With HSE06, we obtain for the potassium tungsten nitride K3WN3 (Cmcm) a calculated bandgap of 2.49 eV.
With r2SCAN+rVV10, we obtain for EuInBS4 (Cc) a calculated bandgap of 0.27 eV.
With HSE06, we obtain for BeSiN2 (Cm) a calculated bandgap of 5.30 eV.
Calculations on ordered MnCuSb0.5P0.5 (P4mm) with r2SCAN yield a calculated bandgap of 0.00 eV.
With HSE06, we obtain for CsCu3OTe (P3m1) a calculated bandgap of 1.73 eV.
With PBE, we obtain for the sodium nickel manganese oxide Na3NiMn2O6 (C2) a calculated bandgap of 0.58 eV.
Experiment gives SbF3 (Ama2) an optical gap of 4.3 eV (UV-vis-NIR absorption edge). With HSE06, we obtain for antimony trifluoride (R3m) a calculated bandgap of 6.63 eV.
With HSE06, we obtain for copper(I) perrhenate (I-4) a calculated bandgap of 2.72 eV.
With r2SCAN+U, we obtain for the magnesium manganese oxide MgMnO2 (R-3m) a calculated bandgap of 2.75 eV.
Calculations on the calcium bromide CaBr4 (R-3m) with HSE06 yield a calculated bandgap of 2.80 eV.
Calculations on Zn3Al2Sb2Te3 (Imm2) with TASK yield a calculated bandgap of 2.57 eV.
Calculations on Ra(PF6)2 (P-1) with DD-r2SCANH with spin-orbit coupling yield a calculated bandgap of 14.29 eV.
With r2SCAN, we obtain for Pd5CuBi2 intermetallic (Pmma) a calculated bandgap of 0.00 eV.
With r2SCAN+rVV10, we obtain for the barium manganese phosphide BaMn2P2 (I4/mmm) a calculated bandgap of 0.39 eV.
When LiNiO2 (R-3m) is measured, the band gap is 0.4 eV (powder). With r2SCAN, we obtain for lithium nickel oxide (I41/amd) a calculated bandgap of 0.00 eV.
With HSE06, we obtain for YTaNb3N5 (R-3m) a calculated bandgap of 0.00 eV.
With HSE06, we obtain for CsAgCdTe2 (I-4m2) a calculated bandgap of 1.86 eV.
Calculations on Be2(PO4)F (Cc) with r2SCAN yield a calculated bandgap of 7.15 eV.
Calculations on SnAsPS (Pmn21) with HSE06 yield a calculated bandgap of 0.95 eV.
In the lab, BaCuTeF (P4/nmm) shows a band gap of 2.3 eV. Calculations on BaCuTeF (P4/nmm) with HSE06 yield a calculated bandgap of 2.00 eV.
Calculations on Bi2RhS4Cl (C2/m) with HSE06 yield a calculated bandgap of 1.35 eV.
Calculations on AgBaF4 (I4/mcm) with PBE yield a calculated bandgap of 0.74 eV.
Calculations on the lithium barium sulfide Li4BaS3 (I-42m) with HSE06 yield a calculated bandgap of 3.01 eV.
Measurements on As2Te2Se (amorphous) find an optical gap of 1.2 eV (absorption gap extrapolated to 0 K). With r2SCAN, we obtain for As2Te2Se (Cm) a calculated bandgap of 1.38 eV.